CaV2Ga4 in I4/mmm by DFT (PBEsol) -> lowest zone-center optical phonon frequency (negative if imaginary) 116.7 cm⁻¹, phonon resistivity ρph perpendicular to c at T = 300 K 45.70 micro-ohm cm, phonon resistivity ρph parallel to c at T = 300 K 27.37 micro-ohm cm, electron-phonon coupling strength λ 0.347, conduction-electron mean free path at 300 K 4.607 nm
Sc-Mo compound Sc3Mo in Immm by r2SCAN meta-GGA -> density of states within about 0.2 eV of the Fermi energy 1.062 states/eV per atom, average electron speed at the Fermi level 2.297 10⁵ m/s
Ca-Mg-Al compound Ca2Mg3Al in R-3m by PET-OMAD-S (machine-learned potential) -> E_f -0.14 eV/atom
AuCu4Sn in F-43m by DFT (PBEsol) -> V/N 13.9 Å3/atom
alpha-perfluoromethane in C2/c, P = 1 GPa by PET-OMAD-S+D3(BJ) (machine-learned potential) -> V/N 12.2 Å3/atom [measured: CF4 (C2/c) at ambient pressure: volume 13.32 Å³/atom (diffraction)]
magnesium zinc selenide (Mg4ZnSe5) in R3m, P = 3 GPa by DFT (PBEsol) -> calculated direct band gap 2.061 eV
Pd2SiGeS8 in P-1 by rVV10 -> E_f -0.42 eV/atom
Y-Zn-Al compound YZn2Al2 in Fmmm by HSE06 hybrid DFT -> V/N 18.5 Å3/atom